| Formula | Space group | Case | Functional | Remark | Result | experiment |
|---|---|---|---|---|---|---|
| (110) zinc-blende ZnSe surface | - | 15.9 Å thick film | HSE06@PBE | - | E_vac − E_CBM 3.69 eV | electron affinity 4.12 eV ((110) face, photoemission ionisation energy minus band gap) |
| GeSi3C3Sn | P3m1, No. 156 | Sb-on-Si substitution (SbSi) (next to 3 C), on 1 of 12 sublattice sites | PBEsol | - | electronic DOS in a window of about ±0.4 eV centered on the Fermi energy 0.183 states/eV per atom | - |
| TiMoC | P3m1 | - | PBEsol | - | electronic DOS in a window of about ±0.2 eV centered on the Fermi energy 0.639 states/eV per atom; average Fermi velocity 2.082 10⁵ m/s | - |
| titanium monosilicide (TiSi) | - | (100)-cut slab, t ≈ 10 Å, outermost Si atoms replaced with Al | PW91 | - | calculated band gap E_g 0.00 eV | - |
| MgPtMnO4 | Imma | - | PBEsol | - | ρ 6.960 g/cm³; average nearest-neighbor distance ⟨d_NN⟩ 1.958 Å; unit-cell edge length a 5.714 Å; length of lattice vector b 6.022 Å; c-axis lattice parameter 9.384 Å; mean Mn–neighbor distance (6 nearest neighbors) 2.054 Å | - |
| beta-silicon nitride | - | O-on-N substitution (ON) (site 2 of 2), on 1 of 24 sublattice sites | LAK | doubtful: it includes the strain energy of another functional's geometry | energy of substitution 1.87 eV | - |
| VNbMo2O10 | P4mm | - | PW91 | - | maximum local spin moment 0.601 μB | - |
| ReBaO3 | Pm-3m, No. 221 | Bi-on-Re substitution (BiRe), dopant: Bi, 25% | AM05 | doubtful | electronic DOS in a window of about ±0.4 eV centered on the Fermi energy 0.453 states/eV per atom | - |
| (0001) Pb3Ba surface | R-3m, No. 166 | 22.6 Å thick film | PBE+D3(BJ) | - | calculated band gap E_g 0.00 eV | bulk Pb3Ba (R-3m): band gap 0 eV (a metal, no gap) |
| HfZrSe2Te2 | C2/m | - | PET-MAD-S 1.6 (machine-learned potential) | doubtful: it includes the strain energy of another functional's geometry | heat of formation -1.27 eV atom⁻¹ | - |
| ordered Hf0.5Ti0.5N | P-3m1, No. 164 | C-on-N substitution (CN), dopant: C, 5.56% | r2SCAN | - | electronic DOS in a window of about ±0.4 eV centered on the Fermi energy 0.336 states/eV per atom | - |
| Sn2ZrHfPb4O12 | Amm2, No. 38 | - | PBEsol | - | volume 14.0 Å³ per atom | - |